Computed values

| Compound | Symmetry | System | Method | Cell volume per atom [A^3/atom] | measured |
|---|---|---|---|---|---|
| ordered Si₀.₅Ge₀.₅ | Fmmm, #69 | at 2 GPa | M06-SX | 21.7 | - |
| FeB2 | P63/mmc | - | HSEsol | 7.2 | FeB2 (P6/mmm): volume 8.12 Å³/atom (diffraction) |
| BiCa₂HgN | P4/mmm, #123 | - | HSE06 | 22.4 | - |
| HfRhPdZn intermetallic | I4̄m2, #119 | - | mBEEF | 15.2 | - |
| Pt₃SSe₄Te | P1, #1 | - | rVV10 | 22.1 | - |
| CsInS2 | C2/c | - | GGA-PBEsol | 34.3 | - |
| MgSc₃FeCo intermetallic | I4/mmm, #139 | - | PET-OMat-S (machine-learned potential) | 18.0 | - |
| copper oxide CuO | P4₂/mmc, #131 | - | MACE-MPA-0 (machine-learned potential) | 11.2 | CuO (C2/c): volume 10.11 Å³/atom (diffraction) |
| titanium telluride TiTe₄ | P4/mcc, #124 | - | PET-OMAD-S (machine-learned potential) | 28.4 | - |
| S₃Sc₄SeTe₃ | C2, #5 | - | r2SCAN+SOC | 24.3 | - |
| calcium magnesium tin oxide CaMgSn₂O₆ | Imm2, #44 | - | r2SCAN+D3(BJ) | 11.8 | - |
| AlPSZn | R3m, #160 | - | PET-MAD-S 1.6 (machine-learned potential) | 20.0 | - |
| lutetium indium tantalum oxide LuInTa₂O₈ | Cm, #8 | - | r²SCAN | 14.5 | - |
| ordered Ba₀.₅Sr₀.₅F | R3̄m, #166 | +1.5% biaxial strain parallel to (0001) | r2SCAN+SOC | 28.9 | - |
| CsSnH | Ama2 | - | BEEF-vdW | 36.8 | - |
| L12 PdPt₃ | - | - | BEEF-vdW | 15.8 | - |